Simulation summary

| crystal | space group | case | method | atomic volume [A^3/atom] | observed |
|---|---|---|---|---|---|
| SrMn₂F₆ | C2/m | - | r²SCAN+U | 15.8 | - |
| tetragonal Zr₂Cu | - | - | r2SCAN | 19.3 | volume = 19.33 Å³/atom (diffraction) |
| KNa₂AuO₂ | Pnnm | - | PBE | 18.9 | volume = 18.71 Å³/atom (diffraction) |
| Li₃Ca₃SbP₂ | P6̄2m | - | PBE | 21.0 | - |
| Sc5Ni2Si | I4/mcm | no spin | PBE | 18.7 | - |
| CaCdBrF₃ | R3m | - | r2SCAN | 17.4 | - |
| Sr2CoO4 | I4/mmm | - | r2SCAN | 12.7 | - |
| Cs₂CoO₃ | C2/m | - | r2SCAN | 21.9 | - |
| BaSrAg₂As₂ | P3̄m1 | - | HSE06 | 26.5 | - |
| PbNiF₈ | R3̄ | - | r2SCAN | 11.6 | - |
| Au4Al | I4/m | - | r2SCAN | 17.0 | Au4Al (P213): volume = 16.59 Å³/atom (diffraction) |
| BaGdAu₂Ge₂ | P3̄m1 | - | r2SCAN | 24.6 | - |
| BrCl | P1̄ | - | r²SCAN+rVV10 | 29.5 | - |
| CsHSO₄ | P1 | - | r2SCAN | 17.2 | CsHSO4 (P21/c): volume = 16.31 Å³/atom (diffraction) |
| Gd(OH)2Cl | P21/m | - | PBE | 12.7 | volume = 12.16 Å³/atom (293 K, diffraction) |
| Hg₂GeTe₄ | I4̄2m | - | r²SCAN+rVV10 | 32.9 | - |
| TmCoNi₂Be₂ | Cmmm | - | PBE | 12.1 | - |
| HgO | P3₂21 | - | r²SCAN+rVV10 | 16.0 | HgO (Imm2): volume = 16.13 Å³/atom (diffraction) |
| Co₂Ni | R3̄m | - | r2SCAN | 10.6 | - |
| Ba₂CoO₃I | Pmc2₁ | - | r²SCAN+U+rVV10 | 21.7 | - |
| SnICl | Pnma | - | r²SCAN+rVV10 | 30.4 | - |
| BaSrHf₂Te₆ | Pmc2₁ | - | r²SCAN+rVV10 | 32.5 | - |
| Ti2O(PO4)2 | I4/mmm | - | r2SCAN | 18.3 | Ti2O(PO4)2 (P-1): volume = 14.88 Å³/atom (diffraction) |
| ZrTiNb | P3m1 | - | PBE | 19.5 | - |
| cubic perovskite CsHgF3 | Pm-3m | - | r²SCAN+rVV10 | 18.9 | volume = 19.09 Å³/atom (diffraction) |
| Ti₄MnGa₃ | I4/mcm | - | r2SCAN | 15.9 | - |
| NZP-type NaZr₂(AsO₄)₃ | - | - | r2SCAN | 15.7 | volume = 15.52 Å³/atom (diffraction) |
| LiMnAlAs2 | P-4m2 | - | r2SCAN | 20.2 | - |
| AgBiO₂ | C2/c | - | r2SCAN | 18.2 | - |
| chalcopyrite BeSiAs2 | I-42d | - | r2SCAN | 18.9 | - |
| Ta2MnCo4Ir | P4/mmm | - | PBE | 12.8 | - |
| NaMnO2 | Pnma | - | r²SCAN+U | 11.1 | NaMnO2 (C2/m): volume = 10.70 Å³/atom (diffraction) |